rock-salt PbTe [Fm-3m], Sb substituting for Te, 1 in 16 by DFT-PBE (remark: doubtful: it includes the strain energy of another functional's geometry) → ΔE_sub 1.32 eV
Sr3Ir2O7 [No. 68], neutral O monovacancy (site 1 of 3), 48-atom cell by r²SCAN+rVV10 (remark: doubtful) → density of states within about 0.4 eV of the Fermi energy 0.510 states/eV per atom
CdGeCl6 [No. 146] by PBE+D3(BJ) → theoretical minimum direct band gap 2.563 eV
diamond (carbon), (110) surface, 8.8 Å film, hydrogen-capped by DFT-PBE → EA 1.01 eV
TaNbCN(11-20) slab [No. 166], 7.8 Å film by DFT-PBEsol → average nearest-neighbor distance 2.102 Å, extent of the slab's atomic coordinates along the surface normal 6.352 Å, shortest interatomic distance d_min 2.072 Å
CdHgBe2S4(11-20) slab [No. 156], 3.7 Å film by DFT-PBEsol → average nearest-neighbor distance 2.170 Å, extent of the slab's atomic coordinates along the surface normal 2.689 Å, shortest interatomic distance d_min 2.001 Å
CsRb3F4 [No. 221] by PET-MAD-S 1.6 (machine-learned potential) → aggregate shear-wave velocity VS 1.787 km/s, Debye temperature derived from elastic moduli 206.8 K
InAlO3(010) slab [No. 9], 6.1 Å film by DFT-PBEsol → ionization energy 6.51 eV
CoSBr [No. 59] by DFT-PBE (remark: doubtful: it includes the strain energy of another functional's geometry) → enthalpy of formation -0.44 eV/atom
Na4SeSO8 [F222] by WC (remark: doubtful) → hole effective mass (harmonic mean over directions) 6.000 m₀
vanadium(IV) oxide, thin (100)-oriented layer, about 9 Å thick, with S for the outermost O by DFT-PBE → net magnetization 0.33 μ_B/atom
anduoite (ruthenium diarsenide), neutral interstitial As, 24-atom cell, Ru-rich by SevenNet-0 (machine-learned potential) → formation enthalpy 2.29 eV
Sc3InN4(010) slab [No. 12], 8.0 Å film by DFT-PBEsol → surface formation energy 2.61 J/m²
WMoS2Se2 [No. 187], neutral interstitial Se, 24-atom cell, from the pure elements by vdW-DF-cx (remark: doubtful: it includes the strain energy of another functional's geometry) → formation enthalpy 3.98 eV
ZrTaC2(110) slab [No. 123], 4.6 Å film by DFT-PBE → density of states within about 0.2 eV of the Fermi energy 0.310 states/eV per atom
rock-salt zirconium(IV) carbide(110) slab [No. 225], 11.6 Å film by DFT (LDA) → density of states within about 0.2 eV of the Fermi energy 0.369 states/eV per atom
antimony selenide iodide [No. 62] by PBE+D3(BJ) → unit cell dimension a 8.617 Å, b 4.109 Å, unit-cell edge length c 10.40 Å; vs measured: a = 8.698, b = 4.127, c = 10.412 Å (diffraction, on the paper's own axes)
NaLiTa2O6 [No. 146], Mo atom occupying a Ta lattice site (site 1 of 2), 1 in 8 by DFT-PBEsol (remark: doubtful) → total spin moment ms of the cell 0.332 μ_B, largest atomic spin magnetic moment 0.219 μ_B
Pt3ZnO6 [Cmmm], neutral O vacancy (4-fold site), 30-atom cell, from the pure elements by DFT-r2SCAN → formation enthalpy 3.13 eV
MgCd3S2Te2(11-20) slab [No. 160], 8.7 Å film by DFT-r2SCAN → EA 3.85 eV
InGa3Al2Sb6 [No. 156] by DFT-PBEsol → unit cell dimension a 4.385 Å, unit-cell edge length c 21.52 Å
HfTiSi2(010) slab [No. 11], 7.4 Å film by DFT-PBEsol → surface formation energy 2.11 J/m²
mercury(II) selenide, thin (110)-oriented layer, about 9 Å thick, with S for the outermost Se by WC → ionization energy 5.52 eV
Ga2AlAs3(010) slab [No. 44], 18.1 Å film by DFT-PBEsol → ionization energy 5.10 eV
HfZrTa2Se8, free-standing 2D crystal by DFT-PBE (remark: doubtful) → density of states within about 0.4 eV of the Fermi energy 0.405 states/eV per atom
HfW5N6(10-10) slab [No. 162], 13.0 Å film by DFT-r2SCAN (remark: doubtful: it includes the strain energy of another functional's geometry) → surface formation energy 2.51 J/m²
Hf4ZrAl3 [No. 187] by DFT-PBEsol → enthalpy of formation -0.22 eV/atom
SnSi3O8 [P2/m], N substituting for O (site 4 of 4), 6.25% N by DFT-PBE → theoretical maximum gap around the Fermi energy 1.939 eV, theoretical highest occupied to lowest unoccupied eigenvalue gap 0.299 eV
PtCoO2 [R-3m] by DFT-r2SCAN → enthalpy of formation -1.10 eV/atom
CsRbLi4I6 [C2/m] by MACE-MPA-0 (machine-learned potential) → largest normal-mode wavenumber at the simulation cell's Brillouin-zone center 273.7 cm-1
MgO2 [R-3m], (11-20) surface, 4.8 Å film by DFT-PBE (remark: doubtful: it includes the strain energy of another functional's geometry) → surface formation energy 1.47 J/m²
GaAl3Sb4(11-20) slab [No. 160], 4.4 Å film by r²SCAN+D3(BJ) (remark: doubtful: it includes the strain energy of another functional's geometry) → surface formation energy 0.62 J/m²